Simulation summary

r2SCAN meta-GGA run on NaF5 (I41/amd), at 10 GPa finished: a = 5.334 Å, c-axis length = 9.050 Å, D_calc = 3.043 g/cc, average nearest-neighbor distance = 1.747 Å, shortest Na–X distance (X in the first shell) = 2.190 Å, maximum first-shell bond length around sodium = 2.190 Å
r2SCAN meta-GGA run on PbTi3O7 (P21/m), -3% uniaxial strain along [010] finished: a = 6.683 Å, b = 3.700 Å, c-axis length = 10.94 Å, D_calc = 5.753 g/cc, average nearest-neighbor distance = 1.902 Å, shortest Ti–X distance (X in the first shell) = 1.772 Å [expt.: unstrained PbTi3O7 (monoclinic, P21/m): density = 5790 kg/m³]
DFT (PBEsol) run on Ni6MnCr (#123) finished: a = 3.493 Å, c-axis length = 7.001 Å, D_calc = 8.925 g/cc, average nearest-neighbor distance = 2.454 Å
r2SCAN meta-GGA run on AlPd3 (#139) finished: a = 4.011 Å, c-axis length = 7.262 Å, D_calc = 9.842 g/cc, average nearest-neighbor distance = 2.705 Å
r2SCAN meta-GGA run on Y2Sb (#129) finished: a = 4.482 Å, c-axis length = 8.451 Å, D_calc = 5.859 g/cc, average nearest-neighbor distance = 3.136 Å
r²SCAN+D3(BJ) run on C26H26S2 (#2) finished: a = 4.499 Å, b = 9.215 Å, c-axis length = 12.27 Å, D_calc = 1.362 g/cc, average nearest-neighbor distance = 1.170 Å, shortest C–X distance (X in the first shell) = 1.082 Å [expt.: a = 4.584, b = 9.223, c = 12.488 Å (single crystal, 120 K, single-crystal X-ray diffraction, on the paper's own axes)]
r2SCAN meta-GGA run on Pt6NiFe (#139) finished: a = 3.887 Å, c-axis length = 15.29 Å, D_calc = 18.47 g/cc, average nearest-neighbor distance = 2.654 Å
r²SCAN+D3(BJ) run on Pt2Ta2HfS10 (#12), at 1.5 GPa finished: a = 12.76 Å, b = 3.464 Å, c-axis length = 13.14 Å, D_calc = 7.175 g/cc, average nearest-neighbor distance = 2.405 Å, shortest Ta–X distance (X in the first shell) = 2.401 Å
HSE06+D3 run on HfSe3 (#11), +2% uniaxial strain along [100] finished: a = 5.474 Å, b = 3.701 Å, c-axis length = 9.580 Å, D_calc = 7.165 g/cc, average nearest-neighbor distance = 2.517 Å, shortest Se–X distance (X in the first shell) = 2.344 Å [expt.: HfSe3 (P21/m): a = 5.379 Å (295 K, powder X-ray diffraction, on the paper's own axes)]
DFT (PBEsol) run on BiNiPbF (#129), +1.5% uniaxial strain along [001] finished: a = 3.873 Å, c-axis length = 10.65 Å, D_calc = 10.27 g/cc, average nearest-neighbor distance = 2.556 Å, shortest Pb–X distance (X in the first shell) = 2.516 Å, maximum first-shell bond length around lead = 2.516 Å
DFT (PBEsol) run on RuFeIr6 (P4/mmm) finished: a = 3.792 Å, c-axis length = 7.583 Å, D_calc = 19.95 g/cc, average nearest-neighbor distance = 2.675 Å
r2SCAN meta-GGA run on Cd4SnSe5 (I4/mmm), +0.75% uniaxial strain along [110] finished: a = 4.085 Å, c-axis length = 28.63 Å, D_calc = 6.695 g/cc, average nearest-neighbor distance = 2.827 Å, shortest Cd–X distance (X in the first shell) = 2.809 Å, maximum first-shell bond length around cadmium = 2.935 Å
r2SCAN meta-GGA run on SnPb4S5 (#166) finished: a = 4.202 Å, c-axis length = 51.48 Å, D_calc = 7.009 g/cc, average nearest-neighbor distance = 2.965 Å
r2SCAN meta-GGA run on theta-CuAl2 (#140) finished: a = 5.992 Å, c-axis length = 4.813 Å, D_calc = 4.517 g/cc, average nearest-neighbor distance = 2.505 Å, shortest Cu–X distance (X in the first shell) = 2.406 Å, maximum first-shell bond length around copper = 2.554 Å [expt.: a = 6.052, c = 4.878 Å (tetragonal), density = 4.27 g/cm³ (θ)]
HSE06+D3 run on CSe2 (R-3c), at 1 GPa finished: a = 12.26 Å, c-axis length = 15.76 Å, D_calc = 3.300 g/cc, average nearest-neighbor distance = 1.685 Å
r2SCAN meta-GGA run on Ru4OsCrTa6 (#71), at 1.5 GPa finished: a = 4.382 Å, b = 6.406 Å, c-axis length = 13.21 Å, D_calc = 15.51 g/cc, average nearest-neighbor distance = 2.685 Å, shortest Ru–X distance (X in the first shell) = 2.692 Å
r²SCAN+rVV10 run on WAg2Br6 (#148) finished: a = 6.905 Å, c-axis length = 17.47 Å, D_calc = 6.072 g/cc, average nearest-neighbor distance = 2.571 Å, shortest Br–X distance (X in the first shell) = 2.521 Å, maximum first-shell bond length around bromine = 3.035 Å
r2SCAN meta-GGA run on TiVIr6 (P-6m2), at 10 GPa finished: a = 5.393 Å, c-axis length = 4.334 Å, D_calc = 19.04 g/cc, average nearest-neighbor distance = 2.666 Å, shortest V–X distance (X in the first shell) = 2.663 Å, maximum first-shell bond length around vanadium = 2.697 Å
r2SCAN meta-GGA run on VTi3O8 (#21), -0.75% biaxial strain in the (100) plane finished: a = 5.391 Å, b = 9.412 Å, c-axis length = 5.301 Å, D_calc = 3.982 g/cc, average nearest-neighbor distance = 1.923 Å, maximum first-shell bond length around oxygen = 1.981 Å
r2SCAN meta-GGA run on Al2In3P3Sb2 (#44), -0.5% uniaxial strain along [100] finished: a = 4.222 Å, b = 4.244 Å, c-axis length = 29.98 Å, D_calc = 4.543 g/cc, average nearest-neighbor distance = 2.549 Å, shortest Al–X distance (X in the first shell) = 2.432 Å
r2SCAN meta-GGA run on SnSi8C (#160) finished: a = 3.789 Å, c-axis length = 46.89 Å, D_calc = 3.038 g/cc, average nearest-neighbor distance = 2.249 Å
r2SCAN meta-GGA run on Pb2FeTaO6 (Pmm2), +2% uniaxial strain along [001] (remark: not the ground state) finished: a = 3.942 Å, b = 8.000 Å, c-axis length = 4.216 Å, D_calc = 9.334 g/cc, average nearest-neighbor distance = 2.013 Å, shortest Pb–X distance (X in the first shell) = 2.376 Å
DFT (PBEsol) run on KH2PO3S (#8) finished: a = 6.490 Å, b = 6.254 Å, c-axis length = 5.907 Å, D_calc = 2.233 g/cc, average nearest-neighbor distance = 1.503 Å, lattice parameter β (conventional cell) = 109.3 deg [expt.: a = 6.549, b = 6.317, c = 5.894 Å (293 K, X-ray diffraction, on the paper's own axes)]
r2SCAN meta-GGA run on Cu4Y2As5 (#139), +0.8% uniaxial strain along [110] finished: a = 3.944 Å, c-axis length = 25.19 Å, D_calc = 6.836 g/cc, average nearest-neighbor distance = 2.602 Å, shortest As–X distance (X in the first shell) = 2.434 Å, maximum first-shell bond length around arsenic = 3.033 Å
r2SCAN meta-GGA run on CoPbF4 (#12) (remark: doubtful: two programs disagree under PBEsol) finished: a = 5.788 Å, lattice parameter β (conventional cell) = 100.5 deg
r2SCAN meta-GGA run on Ir3Si (#140), +3% biaxial strain in the (001) plane finished: a = 5.412 Å, c-axis length = 7.779 Å, D_calc = 17.63 g/cc, average nearest-neighbor distance = 2.473 Å, shortest Si–X distance (X in the first shell) = 2.395 Å, maximum first-shell bond length around silicon = 2.706 Å [expt.: unstrained Ir3Si (I4/mcm): density = 18.511 g/cm³ (X-ray); unstrained Ir3Si (U3Si type, I4/mcm): a = 5.222, c = 7.954 Å]
r²SCAN+D3(BJ) run on C22H18N2O2S4 (#14), at 2 GPa finished: a = 17.84 Å, b = 5.907 Å, c-axis length = 8.765 Å, D_calc = 1.692 g/cc, average nearest-neighbor distance = 1.192 Å, shortest C–X distance (X in the first shell) = 1.080 Å [expt.: C22H18N2O2S4 (P21/c): a = 18.891, b = 6.409, c = 9.138 Å (single crystal, 298 K, single-crystal X-ray diffraction, on the paper's own axes)]
r2SCAN meta-GGA run on HgCd2ZnLa4Si4 (#5), at 1.5 GPa finished: a = 6.159 Å, b = 15.18 Å, c-axis length = 6.156 Å, D_calc = 6.687 g/cc, average nearest-neighbor distance = 2.742 Å, shortest Si–X distance (X in the first shell) = 2.390 Å
DFT (PBEsol) run on PuNi5 (P6/mmm), +1% biaxial strain in the (0001) plane finished: a = 4.852 Å, c-axis length = 3.871 Å, D_calc = 11.31 g/cc, average nearest-neighbor distance = 2.458 Å, shortest Pu–X distance (X in the first shell) = 2.801 Å, maximum first-shell bond length around plutonium = 3.103 Å [expt.: unstrained PuNi5 (CaZn5 type, P6/mmm): a = 4.872 Å (Pu-rich limit), density = 10.8 g/cm³ (X-ray)]
r2SCAN meta-GGA run on Sn2CdCa4 (#166) finished: a = 5.385 Å, c-axis length = 26.30 Å, D_calc = 3.847 g/cc, average nearest-neighbor distance = 3.270 Å, shortest Sn–X distance (X in the first shell) = 3.249 Å, maximum first-shell bond length around tin = 3.340 Å
r2SCAN meta-GGA run on Ni4Zr3Ge4 (#71) finished: a = 3.917 Å, b = 6.501 Å, c-axis length = 12.93 Å, D_calc = 8.057 g/cc, average nearest-neighbor distance = 2.501 Å, shortest Ge–X distance (X in the first shell) = 2.385 Å
r2SCAN meta-GGA run on PbBaNCl (#25), at 4.5 GPa finished: a = 3.673 Å, b = 5.537 Å, c-axis length = 4.853 Å, D_calc = 6.628 g/cc, average nearest-neighbor distance = 2.559 Å, shortest Pb–X distance (X in the first shell) = 2.293 Å